Computed values

* KBa2Bi2O7 in I4mm, No. 107: r2SCAN+rVV10 volume 16.7 Å³ per atom
* V4SiC3 in P6_3/mmc, No. 194: r²SCAN volume 10.1 Å³ per atom
* Ca4Nb2O9 in P2_1/c, No. 14: HSE06 computed band gap 5.03 eV
* BaBS3 in P21/c: G0W0 with the Bethe-Salpeter equation (from r2SCAN) energy of the lowest direct exciton by G0W0 and the Bethe-Salpeter equation 3.30 eV, computed binding energy of the exciton that the optical gap counts 1.23 eV
* CuCdGaS3 in Cm, No. 8: HSE06 highest vibration at Γ, without the longitudinal shift, in HSE06 377 cm⁻¹, scattering efficiency of the strongest Raman line between 150 and 450 cm⁻¹ in HSE06 543.6 10⁻⁹ per cm and steradian, scattering efficiency of all the Raman lines between 150 and 450 cm⁻¹, longitudinal ones aside, in HSE06 2343.1 10⁻⁹ per cm and steradian, share of the strongest Raman line between 150 and 450 cm⁻¹ in the spectrum's area, in HSE06 20 %
* LiSrN in P4_2/mmc, No. 131: B3LYP computed least direct gap 2.24 eV, computed band gap with spin-orbit coupling 1.66 eV, density 3.30 g/cm³, energy above competing phases -28 meV/atom
* Y6TeO12 in R-3: Boltzmann equation in the hybrid HSE06 share of the lattice thermal conductivity that is tunnelling between modes at 300 K by the Boltzmann equation in HSE06 7.26 %, ratio of the lattice thermal conductivity in HSE06 at 300 K in the best direction to that in the worst 1.28, lattice thermal conductivity in HSE06 at 300 K in the worst direction 5.38 W/(m K), mean width of the phonons, as a share of their frequency, in HSE06 at 300 K 1.8 %, mean lattice thermal conductivity at 300 K by the Boltzmann equation in HSE06 5.88 W/(m K)
* YScO3 in Pnma: r2SCAN+rVV10 net magnetic moment 0.00 μB per atom
* MnSn2 in I4/mcm, No. 140, (111) facet: r²SCAN work function 4.15 eV
* CuGaF6 in R-3, No. 148: Boltzmann equation in r2SCAN+U (remark: without scattering by spins) ratio of the best direction's lattice thermal conductivity to the worst's at 300 K by the Boltzmann equation in r2SCAN+U 1.47, lattice thermal conductivity in its worst direction at 300 K by the Boltzmann equation in r2SCAN+U 12.07 W/(m K), mean lattice thermal conductivity in r2SCAN+U at 300 K 13.96 W/(m K)
* HfAu in P4/mmm, No. 123, (212) facet: r²SCAN surface energy 1.64 J/m²
* Cu2BeSnS4 in I-42m, (111) surface: r2SCAN+rVV10 (remark: may be polar) surface energy 0.70 J/m²
* 1T-TiSe2: optB86b-vdW density 5.30 g/cm³, energy above competing phases -32 meV/atom, states at Fermi level 0.32 per eV per atom [observed: density = 5.26 g/cm³ (hexagonal)]
* Cs2PdC2 in P-3m1: r²SCAN volume 29.5 Å³ per atom [observed: volume = 29.02 Å³/atom (diffraction)]
* Hg3SbBr2Cl in Pm, No. 6, start: r²SCAN: GW (G0W0 from r2SCAN) computed band gap 1.29 eV
* dolomite-type SrSn(BO3)2 in R-3, No. 148: r2SCANh computed band gap 5.64 eV